compound	symmetry	system	observed	theory	remark	result
LaYSc2O6	P-3m1	+5.4% shear strain between [11-20] and [0001]	-	r²SCAN+rVV10	-	m_e* 0.93 mₑ
ordered W0.5Mo0.5Se2	-	2D sheet	-	GGA-PBE	-	average two-dimensional elastic modulus E_2D 109.3 N/m
GaInZn3O6	R3m	-	-	mBJ	doubtful: the differences between the cells may be largely numerical noise or rounding	orientationally averaged effective hole mass (harmonic average) 1.540 mₑ
ordered PbS0.5Se0.5	Pmmn	-	PbS0.5Se0.5 (alloy, Fm-3m): band gap 0.33 eV (300 K)	B3PW91	-	calculated E_gap 1.43 eV
CoNdSeO6	P-31c	-	-	PBE+U	-	cell volume per atom 12.0 Å3/atom
FeCo2NiB2	Cm	-	-	GGA-PBE	doubtful	magnetic moment 0.75 μB per atom
Ba3B2N4	P212121	+2.4% biaxial strain parallel to (001)	unstrained Ba3B2N4 (P212121): volume 19.25 Å³/atom (diffraction)	GGA-PBEsol	-	cell volume per atom 19.2 Å3/atom
Ni3Pd3Co2Ge8	Pm	+0.8% biaxial strain parallel to (100)	-	r²SCAN	-	D(E) averaged from about 0.4 eV below to about 0.4 eV above E_F 0.347 states/eV per atom
GaAl2P2As	Cm	-	-	GGA-PBE	-	cell volume per atom 21.7 Å3/atom
La3TiAl2O9	P4/mmm	+2% biaxial strain in the (001) plane	-	GGA-PBEsol	-	magnetic moment 0.04 μB per atom
VCrB7C	Pm	+2.25% biaxial strain in the (001) plane, other dimensions held	-	GGA-PBEsol	-	D(E) averaged from about 0.2 eV below to about 0.2 eV above E_F 0.142 states/eV per atom; energy relative to the unstrained structure 14.76 meV per atom; mean in-plane stress (negative in compression) 13.58 GPa
Al4HfZrC5	R3m	-	-	rSCAN	-	D(E) averaged from about 0.4 eV below to about 0.4 eV above E_F 0.147 states/eV per atom
NbRuSr2O6	P4/mmm	-0.8% biaxial strain parallel to (110)	-	GGA-PBE	-	magnetic moment 0.12 μB per atom
TaRuBa2O6	P4/mmm	-	-	PET-OMat-S (machine-learned potential)	without LO-TO splitting	highest optical phonon frequency at Γ 689 cm^-1
CuAuRb2O2	C2/m	-	-	GGA-PBE	-	m_e* 1.04 mₑ
CrVNi3Sb4	P63/mmc	-	-	GGA-PBE	-	highest spin moment of any atom 1.450 Bohr magnetons